DFT results

Rb3(AsF6)F (P4/mbm) by r²SCAN → volume 17.8 Å³/atom
La2GaSi2 (C2/m) by r²SCAN → volume 24.3 Å³/atom
Y3Pt3Al8 (C2/m) by r²SCAN → volume 18.2 Å³/atom
CsHg2InI4 (P1) by r²SCAN+rVV10 → volume 42.9 Å³/atom
Ba8PdPt2Au (P2/m) by r²SCAN → volume 45.3 Å³/atom
Cs3SnTe3 (C2/c) by r²SCAN+rVV10 → volume 45.7 Å³/atom [expt.: volume = 45.48 Å³/atom (223 K, diffraction)]
RbAg3Zn4F12 (Im-3) by r²SCAN → volume 12.8 Å³/atom
PaP2O6F2 (P-3m1) by r²SCAN+rVV10 → volume 13.8 Å³/atom
PtAu2 (C2/m) by r²SCAN → volume 16.7 Å³/atom
Ba3In2Ga2 (C2/m) by r²SCAN → volume 35.3 Å³/atom
SnSi2Se6 (C2/c) by r²SCAN+rVV10 → volume 27.1 Å³/atom
CuZn2WO6 (P21/c) by r²SCAN+U → volume 10.6 Å³/atom
Tl2NbO3F (I4mm) by r²SCAN+rVV10 → volume 16.6 Å³/atom
C7H4Cl2O (P21/c) by r²SCAN+rVV10 → volume 11.7 Å³/atom
Cs2BaTa6O3Br15 (P-31c) by r²SCAN+rVV10 → volume 27.1 Å³/atom
Ba2Au3Zn4Sn (P-4m2) by r²SCAN → volume 23.2 Å³/atom
Ba3SrMg4 (P4/mmm) by r²SCAN → volume 40.8 Å³/atom
BaSr7MnTi7O24 (R3m) by r²SCAN+U → volume 11.9 Å³/atom
SrCu2Si (R-3m) by r²SCAN → volume 19.5 Å³/atom
LaScTe3 (Pnma) by r²SCAN+rVV10 → volume 30.2 Å³/atom
ZrSe2IBr (P-1) by r²SCAN+rVV10 → volume 29.9 Å³/atom
La5TaN6 (C2/m) by r²SCAN → volume 16.5 Å³/atom
HfTiCu4Al2 (P4/mmm) by r²SCAN → volume 14.0 Å³/atom
Ra2YAg5S6 (C2/m) by r²SCAN → volume 24.0 Å³/atom